First-principles data

formula & space group & system & functional & result & expt. \\
\hline
tetragonal Hg2InVAs4 & I-4, no. 82 & cell parameters taken from Cd2InVAs4 & PBE & electronic DOS in a window of about ±0.2 eV centered on the Fermi energy 0.287 states/eV per atom & - \\
orthorhombic BaPbSn2O6 & Pmm2, no. 25 & - & PBEsol & formation energy from the elements -1.9 eV per atom & - \\
orthorhombic V2O5 & Pmmn, no. 59 & - & LDA & unit cell dimension a 3.526 angstrom; b lattice parameter 11.63 angstrom; lattice parameter c 3.964 angstrom; volumetric mass density 3.717 g/cm3; average nearest-neighbor distance 1.689 angstrom; shortest O–neighbor distance in the first coordination shell 1.592 angstrom & a = 11.512, b = 4.371, c = 3.564 Å (alpha, orthorhombic layered, Pmnm setting, X-ray diffraction, on the paper's own axes), density 3.357 g/cm³ \\
hcp Ni & P63/mmc & - & ADP (force field) & Debye temperature derived from elastic moduli 419.6 K & Ni (Fm-3m): Debye temperature 440 K (calorimetric, low-temperature limit) \\
rhombohedral ZrSiC2 & R3m, no. 160 & biaxially strained by +4.5% in the (0001) plane & PBE & unit cell dimension a 3.463 angstrom; lattice parameter c 16.57 angstrom; volumetric mass density 4.147 g/cm3; average nearest-neighbor distance 2.007 angstrom; shortest C–neighbor distance in the first coordination shell 1.893 angstrom; maximum first-shell C–neighbour separation r_max 2.230 angstrom & - \\
tetragonal Mo6PtAl & P-4m2, no. 115 & -1.5% axial strain in the [100] direction & SevenNet-0 (machine-learned potential) & energy difference ΔE with respect to the unstrained lattice 4.519 meV per atom; uniaxial stress (+ tensile, − compressive) -5.987 GPa & - \\
rhombohedral WCu & R-3m, no. 166 & cell parameters taken from WNi & PBE & calculated E_gap 0.0 eV & - \\
LaLuO3 & P3m1 & -0.75% uniaxial strain along [11-20] & PBEsol & unit cell dimension a 3.742 angstrom; lattice parameter c 5.858 angstrom; volumetric mass density 8.521 g/cm3; average nearest-neighbor distance 2.253 angstrom; shortest La–neighbor distance in the first coordination shell 2.319 angstrom; maximum first-shell La–neighbour separation r_max 2.622 angstrom & - \\
ZB GaAs & - & - & PBE+D3(BJ) & atomic volume 23 Å^3/atom & volume 22.59 Å³/atom (diffraction) \\
rhombohedral Co3AsO7 & R3m, no. 160 & - & PBE+U & atomic volume 12 Å^3/atom & - \\
monoclinic InGa3O6 & Cm, no. 8 & - & SCAN & calculated minimum direct band gap 2.183 eV & In0.5Ga1.5O3 (alloy, monoclinic beta-Ga2O3 type (dominant), C2/m): band gap 4.55 eV (film) \\
layered hexagonal AlN & - & initially P63/mmc & PBE & one-third of the trace of the high-frequency dielectric tensor 4.664; n_avg (long-wavelength limit, mean over directions) 2.160; birefringence n_∥ − n_⊥ relative to the optic axis 0.113 & AlN (P63mc): electronic permittivity 4.6, refractive index 2.1 (infrared) \\